Compound  Space group  System  Method  Remark  Computed bandgap [eV]  lab value
monoclinic GeSi₃O₈  C2, no. 5  ε_biax = +1.6% in the (001) plane  HSE06  -  6.90  -
monoclinic PtPdCo₂Si₄  Pm, no. 6  -3% strain along the [010] axis, no transverse cell relaxation  PBEsol  -  0.00  -
LaAgOSe  P3m1  -  HSE06  -  0.92  -
trigonal Li₃Ag₃PAs  P3m1, no. 156  uniaxially strained by +1% along [0001]  PBEsol  -  0.00  -
trigonal MgZn₂O₃  P3m1, no. 156  ε_biax = -1.5% in the (101̄0) plane  HSE06@PBE  -  3.00  MgZn2O3 (alloy, P63mc): band gap 3.99 eV (film, optical transmission)
Ge  P43212  -  SCAN  -  0.39  -
hexagonal CeNiSn  P6₃/mmc, no. 194  1.5 GPa  r2SCAN  doubtful: the gap is so narrow that the bands may be crossed or inverted  0.09  -
Ge5Si7  Cm  +1% biaxial strain in the (001) plane, other dimensions held  HSE06@PBE  -  0.98  -
tungsten diselenide (WSe₂)  -  freestanding sheet, ε_biax = +2.4% in plane  PBE  -  0.00  -
tetragonal SnZnO₂  P4mm, no. 99  4.5 GPa  LDA  -  0.48  -
TaSbO  C2/m  -  PBEsol  -  0.00  -
cubic PbAsO₃  Fm3̄m, no. 225  using the PbSbO₃ cell parameters  PBE  doubtful: the gap is so narrow that the bands may be crossed or inverted  0.11  -